First-principles data

At the GGA-PBEsol level, TaNbO5 (Pm) (+2% uniaxial strain along [001]) shows a lattice constant a of 3.830 Å, a lattice constant b of 3.850 Å, a lattice constant c of 6.912 Å, a density of 6.086 g/cm³, a mean distance to the nearest neighbour of 1.919 Å and a shortest distance from O to its first shell of neighbours of 1.873 Å.

At the GGA-PBE level, monoclinic Fe2GeSi (P2_1) (under 4.5 GPa pressure) shows a lattice constant a of 4.531 Å, a lattice constant b of 4.530 Å, a lattice constant c of 4.538 Å, a density of 7.574 g/cm³, a mean distance to the nearest neighbour of 2.314 Å and a shortest distance from Fe to its first shell of neighbours of 2.289 Å.

At the GGA-PBE level, MnP-type NiSi (Pnma) (-3% biaxial strain in the (001) plane) shows a lattice constant a of 4.991 Å, a lattice constant b of 3.288 Å, a lattice constant c of 5.792 Å, a density of 6.065 g/cm³, a mean distance to the nearest neighbour of 2.267 Å and a shortest distance from Ni to its first shell of neighbours of 2.267 Å. When NiSi (Pnma) is measured, a = 5.175, b = 3.332, c = 5.609 Å (diffraction, on the paper's own axes). When unstrained NiSi (B31 (MnP type), Pnma) is measured, the density is 5.86 g/cm³.

At the PBE+U level, trigonal La3Cr5PbO14 (P321) shows a lattice constant a of 8.168 Å and a lattice constant c of 5.547 Å.

At the GGA-PBE level, tetragonal BaSrHf2O6 (P4/mmm) (under uniaxial strain of -2% in the [010] direction) shows a lattice constant a of 4.143 Å, a lattice constant c of 8.366 Å, a density of 7.841 g/cm³, a mean distance to the nearest neighbour of 2.237 Å, a shortest distance from Hf to its first shell of neighbours of 2.061 Å and a longest distance from Hf to its first shell of neighbours of 2.122 Å.

According to GGA-PBE, rhombohedral Ta2RhCoAl4 (R-3m) (under 12 GPa pressure) has a lattice constant a of 4.308 Å, a lattice constant c of 20.96 Å, a density of 9.340 g/cm³, a mean distance to the nearest neighbour of 2.600 Å and a mean distance from the Ta site to its 14 nearest neighbours of 2.808 Å.

According to GGA-PBEsol, orthorhombic In3GaP3As (Pmm2) (under biaxial strain of -1.2% in the (001) plane) has a lattice constant a of 4.055 Å, a lattice constant b of 8.141 Å, a lattice constant c of 5.884 Å, a density of 4.976 g/cm³, a mean distance to the nearest neighbour of 2.463 Å and a shortest distance from In to its first shell of neighbours of 2.531 Å.

According to r²SCAN, orthorhombic Cd3TeS2 (Cmc2_1) (under uniaxial strain of +1.2% in the [100] direction) has a lattice constant a of 13.12 Å, a lattice constant b of 7.413 Å, a lattice constant c of 7.022 Å, a density of 5.143 g/cm³, a mean distance to the nearest neighbour of 2.605 Å and a shortest distance from Te to its first shell of neighbours of 2.831 Å.

At the PBE+U level, trigonal Na2V2B2O7 (P-31c) shows a lattice constant a of 5.067 Å and a lattice constant c of 15.79 Å.

At the GGA-PBEsol level, monoclinic HfZr2TiO8 (P2) (under 3 GPa pressure) shows a lattice constant a of 5.541 Å, a lattice constant b of 5.551 Å, a lattice constant c of 5.828 Å, a density of 5.639 g/cm³, a mean distance to the nearest neighbour of 1.992 Å and a shortest distance from O to its first shell of neighbours of 1.943 Å.

According to GGA-PBE, tetragonal Au2Bi5 (I4/mmm) (under 8 GPa pressure) has a lattice constant a of 3.576 Å, a lattice constant c of 27.21 Å, a density of 13.74 g/cm³, a mean distance to the nearest neighbour of 3.128 Å and a mean distance from the Bi site to its 12 nearest neighbours of 3.349 Å.

At the GGA-PBEsol level, CoNi3 (I4/mmm) (+1% uniaxial strain along [001]) shows a lattice constant a of 3.448 Å, a lattice constant c of 7.044 Å, a density of 9.322 g/cm³, a mean distance to the nearest neighbour of 2.438 Å, a shortest distance from Co to its first shell of neighbours of 2.438 Å and a longest distance from Co to its first shell of neighbours of 2.464 Å.

According to GGA-PBE, monoclinic Sc2InN3 (C2/m) (under biaxial strain of +0.8% in the (001) plane) has a lattice constant a of 16.89 Å, a lattice constant b of 3.266 Å, a lattice constant c of 5.592 Å, a density of 5.637 g/cm³, a mean distance to the nearest neighbour of 2.254 Å and a shortest distance from In to its first shell of neighbours of 2.307 Å.

At the GGA-PBEsol level, Li4Cl3Br (C2/m) (+1.5% biaxial strain in the (001) plane) shows a lattice constant a of 12.25 Å, a lattice constant b of 3.699 Å, a lattice constant c of 6.270 Å, a density of 2.544 g/cm³, a mean distance to the nearest neighbour of 2.524 Å and a shortest distance from Br to its first shell of neighbours of 2.624 Å.

According to GGA-PBE, MgZnF4 (P-421m) (+3% biaxial strain in the (001) plane) has a lattice constant a of 4.886 Å, a lattice constant c of 6.142 Å, a density of 3.753 g/cm³, a mean distance to the nearest neighbour of 2.025 Å, a shortest distance from F to its first shell of neighbours of 2.015 Å and a longest distance from F to its first shell of neighbours of 2.122 Å.

According to r²SCAN, α-WB (under biaxial strain of +0.8% in the (001) plane) has a lattice constant a of 3.158 Å, a lattice constant c of 16.80 Å, a density of 15.44 g/cm³, a mean distance to the nearest neighbour of 2.116 Å, a shortest distance from W to its first shell of neighbours of 2.335 Å and a longest distance from W to its first shell of neighbours of 2.465 Å. In the lab, unstrained WB (α, MoB type, I41/amd) shows a = 3.115, c = 16.93 Å. In the lab, unstrained WB (α, tetragonal, I41/amd) shows a density of 16 g/cm³ (theoretical density).